Al7P4Sb3 [R3]
functional: DFT-r2SCAN
orientationally averaged effective hole mass (harmonic average): 0.331 m_0

Co$_{10}$NbTi [#12]
functional: DFT (LDA)
remark: doubtful: it includes the strain energy of another functional's geometry
formation energy from the elements: -0.11 eV/atom

MnNiF6 [R-3]
functional: DFT-r2SCAN
average volume per atom: 11.4 A^3/atom

ordered AlAs$_{0.5}$Sb$_{0.5}$ [#156], -3.6% (10$\bar{1}$0) biaxial strain
functional: DFT (LDA)
strain energy per atom: 28.14 meV per atom
avg. in-plane stress (+ = tension): -5.080 GPa

dizinc stannate [#55]
functional: vdW-DF2
theoretical E$_{g}$ (direct): 0.780 eV

TlAgGeF$_{6}$ [#149], -1.5% (0001) biaxial strain
functional: DFT-PBEsol
average volume per atom: 17.8 A^3/atom

CoMn [#65]
functional: MEAM (force field)
remark: not the ground state; without LO-TO splitting
highest phonon wavenumber at q = 0 (without LO–TO splitting): 232 cm⁻¹

Ga$_{2}$AgCuO$_{4}$ [#10]
functional: MS2
remark: doubtful: it includes the strain energy of another functional's geometry
formation energy from the elements: -1.27 eV/atom

Ga$_{3}$Y$_{4}$Si [#8]
functional: DFT-r2SCAN
crystal density: 5.272 g/cm3
average nearest-neighbor distance: 2.791 angstrom
cell parameter a: 8.654 angstrom
length of lattice vector b: 8.023 angstrom
lattice parameter c: 5.797 angstrom
interaxial angle β in the conventional cell: 111.9 degrees

Mg$_{2}$Si$_{2}$P$_{3}$Bi [#5]
functional: DFT (LDA)
remark: doubtful: it includes the strain energy of another functional's geometry
formation energy from the elements: -0.24 eV/atom

AlNiRuTa [#216]
functional: r²SCAN+rVV10
average volume per atom: 13.9 A^3/atom

TiHf$_{4}$Sc [#38], +2.4% (100) biaxial strain
functional: DFT-r2SCAN
remark: without LO-TO splitting
highest phonon wavenumber at q = 0 (without LO–TO splitting): 217 cm⁻¹

CuSrLiF$_{6}$ [#149], +2.25% uniaxial deformation along [1$\bar{1}$00], cell otherwise fixed
functional: SevenNet-0 (machine-learned potential)
remark: without LO-TO splitting
highest phonon wavenumber at q = 0 (without LO–TO splitting): 431 cm⁻¹

Ba2MgAl7 [P-4m2]
functional: DFT-PBEsol
average volume per atom: 23.6 A^3/atom

BeCd$_{4}$S$_{5}$ [#119]
functional: CAM-B3LYP
theoretical E$_{g}$ (direct): 5.030 eV

V2TaIr [P42/mmc]
functional: DFT (LDA)
average volume per atom: 14.3 A^3/atom

CuHg2AlSe4 [I-4]
functional: SevenNet-l3i5 (machine-learned potential)
shear modulus (VRH average): 16.76 GPa
polycrystalline Young's modulus (Hill): 45.23 GPa
c$_{11}$: 64.60 GPa
c$_{12}$: 43.15 GPa
c$_{13}$: 43.27 GPa
c$_{33}$: 62.07 GPa

ScSbCo$_{2}$O$_{6}$ [#146]
functional: DFT-PBEsol
remark: not the ground state
theoretical bandgap energy: 0.00 eV

CoMo [#123], +2% (001) biaxial strain, out-of-plane dimension fixed
functional: DFT-r2SCAN
remark: without LO-TO splitting
highest phonon wavenumber at q = 0 (without LO–TO splitting): 216 cm⁻¹

PbSn$_{3}$Cl$_{8}$ [#8]
functional: DFT-r2SCAN
average volume per atom: 30.1 A^3/atom

InV$_{2}$ [#139]
functional: PET-OMat-S (machine-learned potential)
remark: without LO-TO splitting
highest phonon wavenumber at q = 0 (without LO–TO splitting): 287 cm⁻¹

Fr$_{2}$AsOCl$_{4}$F [#107], -1.6% [001] uniaxial strain
functional: r²SCAN+SOC
theoretical E$_{g}$ (direct): 2.336 eV

Al$_{2}$GaIn$_{5}$O$_{12}$ [#1]
functional: optB88-vdW
theoretical E$_{g}$ (direct): 2.077 eV

InCu$_{2}$Ni [#123]
functional: DFT-r2SCAN
mean density of states in a window of roughly ±0.2 eV centred on E$_{F}$: 0.453 states/eV per atom
average band velocity magnitude at E$_{F}$: 6.360 10⁵ m/s
shear modulus (VRH average): 50.29 GPa
polycrystalline Young's modulus (Hill): 135.3 GPa
c$_{11}$: 181.9 GPa
c$_{12}$: 140.9 GPa

ScZr2MgN [P4/mmm], +2.4% biaxial strain in the (001) plane
functional: DFT (LDA)
theoretical bandgap energy: 0.00 eV

NbCd3 [Pm-3m]
functional: DFT-r2SCAN
c$_{44}$: 67.74 GPa
isotropic Poisson ratio (VRH): 0.287
longitudinal wave speed c$_{L}$ in a polycrystal: 4.397 km/s
transverse acoustic velocity v$_{T}$ in polycrystalline form: 2.405 km/s
θ$_{D}$ from the mean sound velocity: 296.4 K

Mg2CoCu3 [R-3m]
functional: HISS
mean density of states in a window of roughly ±0.4 eV centred on E$_{F}$: 0.406 states/eV per atom
highest phonon frequency at q = 0 for the cell used in the calculation: 312.6 cm⁻¹

CuNi$_{2}$Co [#123]
functional: SevenNet-0 (machine-learned potential)
formation energy from the elements: 0.09 eV/atom

TaGe [#63]
functional: DFT (LDA)
remark: doubtful: it includes the strain energy of another functional's geometry
formation energy from the elements: -0.12 eV/atom

MgBaF$_{2}$ [#166]
functional: SOGGA
formation energy from the elements: -2.63 eV/atom

WZ gallium monoarsenide
functional: GFN1-xTB (tight binding)
remark: without LO-TO splitting
highest phonon wavenumber at q = 0 (without LO–TO splitting): 216 cm⁻¹
observed: GaAs (P63mc): highest zone-centre phonon 267 cm⁻¹ (nanostructure, Raman scattering at room temperature)

Nb$_{2}$SrBa$_{3}$O$_{9}$ [#164], +1.2% (0001) biaxial strain
functional: DFT-PBEsol
lowest zone-center optical phonon frequency (negative if imaginary): -109.0 cm⁻¹
average ε$_{∞}$: 4.600
n$_{∞}$ (orientational average): 2.145
n$_{e}$ − n$_{o}$: -0.106